MnReS4 [P2/m, #10]
functional: PET-OMat-S (machine-learned potential)
wavenumber of the lowest-lying optical phonon at the Brillouin zone centre (negative if imaginary): 154.6 cm⁻¹

Ti3Sn [Pm-3m, #221]
functional: PET-MAD-S 1.6 (machine-learned potential)
formation enthalpy: -0.32 eV per atom

InAl2PAs2 [Imm2, #44]
functional: GFN1-xTB (tight binding)
cell volume per atom: 22.8 Å³ per atom

rutile-type NiF2
functional: DFT (PBE)
calculated minimum direct energy gap: 1.348 eV
experiment: band gap = 9.0 eV

hexagonal-diamond Ge
functional: DFT (PBEsol)
D_calc: 5.257 g/cm3
mean nearest-neighbour distance: 2.457 Å
length of lattice vector a: 4.006 Å
unit-cell edge length c: 6.604 Å
Ge-site bond length averaged over the 4 nearest neighbours: 2.461 Å
experiment: Ge (P63/mmc): a = 3.986, c = 6.577 Å (nanostructure, synchrotron X-ray diffraction); Ge (α, Fd-3m): density = 5.32 g/cm³

PtNiGeSi [Pmn2_1, #31], +0.75% biaxial strain in the (100) plane
functional: DFT (PBEsol)
density of states at the Fermi energy: 0.292 states/eV per atom
strain energy Es: 1.039 meV atom⁻¹
mean in-plane stress (negative in compression): 1.585 GPa

VW3S2Se6 [Pm]
functional: rev-vdW-DF2
remark: doubtful: it includes the strain energy of another functional's geometry
formation enthalpy: -0.67 eV per atom

BaSn3O4 [Cm], at 2 GPa
functional: B3LYP
calculated minimum direct energy gap: 1.884 eV

SrAl2TiO6 [I-42m]
functional: HSE03
calculated band-gap energy: 2.48 eV

Sc2O2S [I4/mmm, #139], on the lattice of Sc2O2Se
functional: GW (G0W0 from PBE)
calculated band-gap energy: 3.18 eV

Co3NiSi4 [P2_1, #4], +4.5% biaxial strain in the (100) plane
functional: DFT (PBE)
distance from cobalt to the furthest atom in its first coordination sphere: 2.876 Å
ε⊥ (normal to the (100) plane): -3.232 %

In2GaAl2P5 [Cm, #8], +0.75% biaxial strain in the (100) plane
functional: MACE-MPA-0 (machine-learned potential)
strain energy Es: 1.216 meV atom⁻¹
mean in-plane stress (negative in compression): 1.123 GPa

Bi3SbSe3Te3 [R3m, #160]
functional: PET-MAD-S 1.6+D3(BJ) (machine-learned potential)
wavenumber of the lowest-lying optical phonon at the Brillouin zone centre (negative if imaginary): 17.10 cm⁻¹

MoSeTe [R3m], +1% biaxial strain in the (0001) plane
functional: DFT (LDA)
calculated minimum direct energy gap: 1.280 eV

IrNiSi [F-43m, #216]
functional: DFT (PBEsol)
near-Fermi-level density of states (DOS, window half-width ≈ 0.2 eV): 0.810 states/eV per atom
average vF: 3.628 10⁵ m/s

GaAlN2 [P3m1, #156]
functional: GLLB-SC
calculated minimum direct energy gap: 3.943 eV

Li3Pb [Fm-3m]
functional: DFT (PBE)
elastic stiffness c44: 31.86 GPa
ν (Hill average): 0.236

6H-SiC [P63mc], +1.2% biaxial strain in the (11-20) plane
functional: PET-OMat-S (machine-learned potential)
strain energy Es: 4.833 meV atom⁻¹
mean in-plane stress (negative in compression): 6.084 GPa

NbCo2Ni [P4/mmm, #123]
functional: DFT (PBE)
remark: without LO-TO splitting
highest-frequency Γ mode without LO–TO splitting: 246 cm⁻¹

AgBa3N [P6_3/mmc, #194]
functional: PET-OMat-S (machine-learned potential)
formation enthalpy: -0.32 eV per atom

TiMoSi4 [Amm2, #38], +2% biaxial strain in the (001) plane
functional: DFT (PBE)
distance from molybdenum to the furthest atom in its first coordination sphere: 2.895 Å
ε⊥ (normal to the (001) plane): -3.057 %

AlAs
functional: LAK
relative energy vs. the wurtzite polymorph: -10.11 meV atom⁻¹

SnSi3Ge4 [Pmm2, #25], -3% biaxial strain in the (001) plane
functional: DFT (PBEsol)
cell volume per atom: 22.0 Å³ per atom

GaAl3As4 [Amm2, #38], -1.2% biaxial strain in the (100) plane
functional: HSE06@PBE
calculated minimum direct energy gap: 1.831 eV
experiment: unstrained Ga0.25Al0.75As (alloy, F-43m): smallest direct gap = 2.42 eV (300 K, Schottky barrier photoresponse)